Simulation summary

With r2SCAN, we obtain for RbFe2P2 in I4/mmm, tetragonal a volume of 20.7 Å³/atom. With r2SCAN+rVV10, we obtain for Tb6HgSe4 in Cmcm, orthorhombic a volume of 25.4 Å³/atom. Calculations on Heusler Au2ZrIn in Fm-3m, cubic with r2SCAN yield a volume of 19.4 Å³/atom. When Au2ZrIn (Fm-3m) is measured, the volume is 19.05 Å³/atom (diffraction). Calculations on Cu3VTeS3 in R3m, rhombohedral with r2SCAN yield a volume of 20.8 Å³/atom. With r2SCANh, we obtain for LiAg15Al16Se8S24 in P1, triclinic a volume of 21.9 Å³/atom. With r2SCAN, we obtain for Ca3GaO in Pm-3m, cubic a volume of 21.7 Å³/atom. With r2SCAN, we obtain for PrIr2Zn4 in P42/mnm a volume of 17.1 Å³/atom. Calculations on La2ThB6C3 in R-3m, rhombohedral with r2SCAN yield a volume of 12.7 Å³/atom. Calculations on BiSb2Te4 in R-3m, rhombohedral with r2SCAN+rVV10 yield a volume of 32.8 Å³/atom. Calculations on TlSeS2 in P1, triclinic with r2SCAN+rVV10 yield a volume of 28.1 Å³/atom. Calculations on In5Bi in R32 with PBEsol yield a volume of 26.7 Å³/atom. Calculations on ZrZn in Pm-3m with r2SCAN yield a volume of 18.4 Å³/atom. In experiments on it, the volume is 18.56 Å³/atom (diffraction). Calculations on RbNaSmTaO5 in P4/nmm, tetragonal with r2SCAN yield a volume of 15.1 Å³/atom. Calculations on Pd4H3 in R-3m, rhombohedral with r2SCAN+rVV10 yield a volume of 9.5 Å³/atom. With r2SCAN, we obtain for scandium trialuminide in P63/mmc, hexagonal a volume of 17.2 Å³/atom. With r2SCAN, we obtain for Ta11PdSi24 in C2, monoclinic a volume of 14.4 Å³/atom.